Calculated properties

With HSE06, we obtain for In3PAs2 in Imm2 (-1.6% biaxial strain in the (001) plane) a theoretical lowest direct bandgap of 0.713 eV. As measured, unstrained In3PAs2 (alloy, F-43m) has a band gap of 0.7 eV (0 K, transmission edge and photoluminescence).
With PBEsol, we obtain for tetragonal TiCu2Ag2S4 in I-42m, tetragonal a theoretical lowest direct bandgap of 1.738 eV.
With r²SCAN, we obtain for monoclinic AlGa2B2As5 in Cm, monoclinic ((010)-plane biaxial strain: -1%) a theoretical lowest direct bandgap of 0.806 eV.
Calculations on monoclinic Al3InBN5 in Cm, monoclinic with GW (G0W0 from HSE06) yield a theoretical lowest direct bandgap of 4.014 eV.
With r2SCAN+D3(BJ), we obtain for triclinic C22H12N2O2S in P-1, triclinic (3 GPa) a theoretical lowest direct bandgap of 0.778 eV.
With LDA, we obtain for a sheet of InSbGeTe4 a theoretical lowest direct bandgap of 0.686 eV.
With rSCAN, we obtain for Mg2C3 in Pnnm (-2% biaxial strain in the (001) plane) a theoretical lowest direct bandgap of 3.259 eV.
With DSH, we obtain for monoclinic Al2TeS4 in C2/m, monoclinic ([010]–[100] shear strain: +1.5%) a theoretical lowest direct bandgap of 3.110 eV.
Calculations on rhombohedral CuSr2O2I in R-3m, rhombohedral ((0001)-plane biaxial strain: -2.4%) with evGW0@r2SCAN yield a theoretical lowest direct bandgap of 4.192 eV.
Calculations on orthorhombic BaSi2 in Pnma with HSE06 yield a theoretical lowest direct bandgap of 1.484 eV. Experimentally, BaSi2 (Pnma) has a smallest direct gap of 1.39 eV (film, 500 nm, 295 K, direct absorption edge from photocurrent spectrum).
Calculations on BaMgAg2V2O8 in P-3 (+0.8% uniaxial strain along [0001]) with PBE0 yield a theoretical lowest direct bandgap of 5.389 eV.
Calculations on Na2TlAsO4 in I-42m with LAK yield a theoretical lowest direct bandgap of 3.788 eV.
Calculations on monoclinic Pb3GeO8 in P2, monoclinic (-4.5% (001) biaxial strain, out-of-plane dimension fixed) with HSE06 yield a theoretical lowest direct bandgap of 1.361 eV.
Calculations on CsCl-type calcium oxide (4 GPa) with r2SCAN50 yield a theoretical lowest direct bandgap of 8.399 eV. In the lab, CaO (NaCl structure, Fm-3m) at ambient pressure shows a smallest direct gap of 6.88 eV (2 K, at X).
With DD-r2SCANH, we obtain for C2H9N4O4As in Cc a theoretical lowest direct bandgap of 8.674 eV.
Calculations on Y3TaO7 in Cmcm with GW (G0W0 from r2SCAN) yield a theoretical lowest direct bandgap of 5.622 eV.
Calculations on triclinic C2H18HgN2O12S2 in P-1, triclinic (1 GPa) with DD-RSH-CAM+SOC yield a theoretical lowest direct bandgap of 8.560 eV.
Calculations on orthorhombic Ga4PAsSb2 in Amm2, orthorhombic (1.5 GPa) with HSE06 yield a theoretical lowest direct bandgap of 0.801 eV and a median optical excitation energy of 4.501 eV.
With HSE06+D3(BJ), we obtain for monoclinic gold(III) chloride in P21/c, monoclinic ((001)-plane biaxial strain: +1.5%) a theoretical lowest direct bandgap of 2.544 eV and a median optical excitation energy of 6.055 eV.
With PBEsol, we obtain for cubic lead hafnate a theoretical lowest direct bandgap of 2.392 eV. When PbHfO3 (perovskite, Pbam) is measured, the band gap is 3.4 eV (optical measurement).
With mBEEF, we obtain for tetragonal ZrBa2S2Te2 in I4/mmm, tetragonal (uniaxial strain ∥ [001]: -3%) a theoretical lowest direct bandgap of 0.430 eV.
Calculations on γ-TaNO with M06-HF yield a theoretical lowest direct bandgap of 8.976 eV. Experimentally, TaNO (C2/m) has a smallest direct gap of 2.59 eV (powder, optical).
Calculations on trigonal Sb4S3Se2Te in P3m1, trigonal with HSE06+D3(BJ) yield a theoretical lowest direct bandgap of 0.716 eV.
Calculations on monoclinic C4Se6 in P21/c, monoclinic with MGGAC yield a theoretical lowest direct bandgap of 1.547 eV.